[TPSS] ordered Ta₀.₅Nb₁.₅Se (P4mm, #99), +1.5% (001) biaxial strain: calculated electronic band gap = 0.00 eV
[PBE0] GaBiAg₂Se₄ (I-4, #82): calculated electronic band gap = 2.39 eV
[GGA-PBEsol] B₅P₃AsSb (R3m, #160): calculated electronic band gap = 0.00 eV
[HSEsol] zirconia (C2/m, #12), using the SnO₂ cell parameters: calculated electronic band gap = 5.57 eV; vs expt.: unstrained ZrO2 (P21/c): band gap 5.5 eV
[GGA-PBEsol] TiCaN₂ (R-3m, #166): calculated electronic band gap = 0.00 eV
[GW (G0W0 from r2SCAN)] TiTlAg₃S₄ (P-43m, #215): calculated electronic band gap = 2.70 eV
[LC-ωPBE] iron tetrafluoride (Cmmm, #65), uniaxial [100] strain of +1.5%, laterally clamped (remark: not the ground state): calculated electronic band gap = 8.26 eV
[HLE17] HfS₂Cl₂ (P-1, #2): calculated electronic band gap = 1.96 eV
[HSE] Na3HgF6 (R3), at 4 GPa (remark: doubtful: a missing or small moment may come from starting with too little spin, or none): calculated electronic band gap = 0.00 eV
[HSE] Al4As3Sb (Pmm2), +0.5% biaxial strain in the (001) plane: calculated electronic band gap = 1.48 eV
[HSE12s+SOC] Nb₂VCN₂ (Amm2, #38): calculated electronic band gap = 0.00 eV
[HISS] TiLuNO₂ (I2₁2₁2₁, #24): calculated electronic band gap = 3.04 eV
[DD-RSH-CAM] As₂SiO₅ (Cmc2₁, #36): calculated electronic band gap = 6.22 eV
[HSE] Al₃Pd₂Ag₂ (Imm2, #44) (remark: doubtful: it relaxed to a cell whose proportions differ from the given one's by over 8%): calculated electronic band gap = 0.00 eV
[HSE] WZnSe₄ (C2/c, #15), P = 3 GPa: calculated electronic band gap = 0.00 eV
[SCAN] ScCdS₂ (R-3m, #166), using the MgScS₂ cell parameters: calculated electronic band gap = 0.00 eV